DFT results

## CuPd2LiH in P4/mmm
DFT (r2SCAN) results
phonon-limited resistivity at 300 K along the best direction in r2SCAN: 7.22 μΩ cm
ratio of the highest to the lowest resistivity by direction in r2SCAN: 1.25
phonon-limited resistivity at 77 K by Ziman's formula in r2SCAN: 1.04 μΩ cm
rise of the phonon-limited resistivity with temperature at 300 K: 0.43 % per K
Drude lifetime of the electrons at 300 K in r2SCAN: 21.3 fs
plasma energy in r2SCAN: 5.45 eV

## Li2SiB2O6 in Fdd2
hybrid DFT (HSE06) results
calculated band gap: 8.5 eV

## RuB2 (ruthenium diboride) in R-3m
DFT (r2SCAN) results
volume: 9 Å³ per atom
experiment: RuB2 (Pmmn): volume 8.97 Å³/atom (diffraction)

## In4Rb2O7 in P-31m
hybrid DFT (HSE06) results
calculated band gap: 3.1 eV

## LiHgBF6 in P1, start: r²SCAN
G0W0@r²SCAN results
least direct gap by G0W0 from r2SCAN: 9.39 eV
excess of the least direct gap over the band gap by G0W0 from r2SCAN: 0.25 eV

## RuBa2H4 in I4/mmm, no spin
DFT (r2SCAN) results
density: 4.83 g/cm³
cohesive energy: 3.26 eV/atom
states at Fermi level: 0.234 per eV per atom

## YNiO3 in P21/c
r²SCAN+U results
formation energy: -2.5 eV per atom

## Na5PS4Cl2 in Amm2
a learned potential, harmonic, on a structure that the potential relaxed and DFT didn't results
lowest optical phonon at Γ (negative if imaginary) by a learned potential: 75 cm⁻¹
highest phonon at Γ without the LO shift by a learned potential: 566 cm⁻¹
lowest phonon among the waves that double the cell (negative if imaginary) by a learned potential: -49 cm⁻¹
most imaginary phonon (negative, or 0 if there is none) by a learned potential: -49 cm⁻¹
top of the phonon spectrum by a learned potential: 590 cm⁻¹

## BiPrO3 in Pnma
hybrid DFT (HSE06) results
remark: 4f levels left out
calculated least direct gap: 2.26 eV

## InHgMgY in F-43m
DFT-PBEsol results
formation energy: -0.5 eV per atom

## InLi3N2 in Ia-3
hybrid DFT (HSE06) results
magnetic moment: 0.0 μB per atom

## ScLiNa2H6 in R3
DFT (r2SCAN) results
density: 1.45 g/cm³
energy above competing phases: 120 meV/atom
cohesive energy: 2.51 eV/atom

## vacancy-ordered double perovskite cesium zirconium iodide
r²SCAN+rVV10 results
volume: 43 Å³ per atom

## SnAs2S in Pmn21
r²SCAN+rVV10 results
density: 5.19 g/cm³
energy above competing phases: 8 meV/atom
cohesive energy: 3.42 eV/atom

## Th6C in C2/m
r²SCAN, for the best-conducting or the mean polarisation results
energy of the lowest plasmon for the best-conducting or the mean polarisation: 12.97 eV

## WH2 in Fm-3m
DFT (r2SCAN) results
volume: 7 Å³ per atom

## PtOs2 in R-3m
DFT (r2SCAN) results
density: 22.08 g/cm³
energy above competing phases: 31 meV/atom
cohesive energy: 7.28 eV/atom
states at Fermi level: 0.89 per eV per atom

## SnGa3Ba in I4mm
DFT (r2SCAN) results
magnetic moment: 0.0 μB per atom

## PdLiH in I41md
DFT-PBEsol results
volume: 10 Å³ per atom

## HfSeIBr in Pnma
r²SCAN+rVV10 results
hole mass in the heaviest direction: 1.992 mₑ
holes' distance to the next band at their edge: 0.28 eV
limited density-of-states mass of the electrons: 1.46 mₑ

## double perovskite InNaRb2F6
DFT (r2SCAN) results
volume: 16 Å³ per atom

## BiMgK in P4/nmm
DFT (r2SCAN) results
electronic permittivity by r2SCAN: 8.03

## potassium chlorate phase I
hybrid DFT (HSE06) results
volume: 18 Å³ per atom
experiment: volume 17.05 Å³/atom (diffraction)

## InRhLi2 in F-43m
r²SCAN, from the optical spectrum results
plasma energy of the free electrons: 6.22 eV